1. PtICl (Pc, #7): r²SCAN+D4 E_form -0.34 eV atom⁻¹
2. Ca₃InTeI₅ (R3m, #160): optB86b-vdW total magnetic moment per atom 0.00 μB/atom
3. triclinic CaGe₂O₅: r²SCAN E_form -2.28 eV atom⁻¹
4. LiLuO₂ (Pca2₁, #29): r²SCAN E_form -3.09 eV atom⁻¹
5. Hg₄Cd₆S₉ (C2, #5): r²SCAN total magnetic moment per atom 0.00 μB/atom
6. LuPdIn (P6̄2m, #189), spin polarisation off: r²SCAN calculated VBM–CBM gap 0.00 eV
7. CeB₂C₂ (Pbam, #55): r²SCAN total magnetic moment per atom 0.00 μB/atom
8. SrLu2O4 (Fd-3m): HSE calculated Eg^dir 5.17 eV, ρ 7.47 g/cm³, energy relative to competing phases 14 meV atom⁻¹
9. orthorhombic vanadium pentoxide (Pmmn, #59): r²SCAN E_form -2.47 eV atom⁻¹ [experiment: formation enthalpy = -1559 kJ/mol, or -2.309 eV/atom (298 K)]
10. AuCN (gold(I) cyanide) (P6mm, #183): r²SCAN+rVV10 mean atomic volume 16.2 Å³ per atom
11. ZrNiGe (P6₃mc, #186): GGA-PBE E_form -0.77 eV atom⁻¹
12. RbVI₃ (P6₃/mmc, #194): GGA-PBE mean atomic volume 39.2 Å³ per atom [experiment: RbVI3 (P63cm): volume = 37.76 Å³/atom (diffraction)]